First-principles data

With PBEsol, we obtain for monoclinic BaBiO3 [C2/m] a V/N of 16.4 Å^3/atom. In the lab, it shows a volume of 16.35 Å³/atom (diffraction).
Calculations on SrGe2Se3 [Immm, No. 71] with r²SCAN yield a V/N of 25.4 Å^3/atom.
Calculations on Re6CoNi [P-6m2] with PBEsol yield a V/N of 13.6 Å^3/atom.
With HSEsol, we obtain for TaRuCoAl [Pmmm, No. 47] a V/N of 13.7 Å^3/atom.
With HSE06, we obtain for Mg2HfZrN4 [P2/m, No. 10] a V/N of 11.3 Å^3/atom.
With r²SCAN, we obtain for NbSiC2 [P3m1, No. 156] a V/N of 12.3 Å^3/atom.
With MACE-MPA-0 (machine-learned potential), we obtain for Ga2Al2SbAs3 [P3m1, No. 156] a V/N of 25.1 Å^3/atom.
Calculations on RbGaHf2O6 [P4/mmm] (+1.5% biaxial strain in the (110) plane) with PBEsol yield a V/N of 14.7 Å^3/atom.